C₆H₆N₂O₂Te [P1̄, #2], at 0.5 GPa; r²SCAN+D4+SOC; volume per atom: 11.0 Å³/atom
Co1 Ni3 Pd2 [P3m1, #156]; MACE-MPA-0 (machine-learned potential); volume per atom: 12.7 Å³/atom
Ga3Al3N4P2 [P3m1]; r²SCAN-L; volume per atom: 13.6 Å³/atom
As1 La2 N1 [P4/mmm, #123]; GGA-PBEsol; volume per atom: 23.8 Å³/atom
silicon(IV) selenide [Ibam, #72]; HSE06+D3; volume per atom: 30.0 Å³/atom [lab value: volume 28.28 Å³/atom (diffraction)]
Ga2SSe2 [I41md], at 2 GPa; GGA-PBEsol; volume per atom: 25.3 Å³/atom
CsCl-type LaSb [Pm-3m]; MS-PBEl; volume per atom: 30.8 Å³/atom [lab value: LaSb (Fm-3m): volume 34.17 Å³/atom (diffraction)]
Bi3SbTe6 [R-3m], R-3m order with 0% unlike pairs; rev-vdW-DF2; volume per atom: 34.2 Å³/atom